r2SCAN meta-GGA gives rock-salt CsH (space group Fm-3m) an average volume per atom of 32 Å3/atom. In experiments on it, the volume is 32.40 Å³/atom (diffraction).

MACE-MPA-0 (machine-learned potential) predicts that Fe3 Mn1 (space group Pm-3m) has an average volume per atom of 11 Å3/atom.

DFT (PBE) predicts that Mo1 N2 Zr1 (space group P-6m2) (ε_[1-100] = +1%, uniaxial) has an average volume per atom of 11 Å3/atom.

DFT-LDA predicts that Se (space group P3_121) (ε_[11-20] = +1%, uniaxial) has an average volume per atom of 23 Å3/atom. In the lab, unstrained Se (P3221) shows a volume of 27.10 Å³/atom (diffraction).

CHGNet 0.3.0 (machine-learned potential) predicts that Cu1 O3 Zn2 (space group R3) (pressurized to 5 GPa) has an average volume per atom of 12 Å3/atom.

Tersoff (force field) gives Ge1 Si1 (space group R-3m) an average volume per atom of 21 Å3/atom.

DFT (PBE) gives Mg1 Se2 Zn1 (space group P3m1) ((0001)-plane biaxial strain: -0.8%) an average volume per atom of 25 Å3/atom.

r2SCAN meta-GGA predicts that Hf2 K1 O6 Sc1 (space group Amm2) has an average volume per atom of 14 Å3/atom.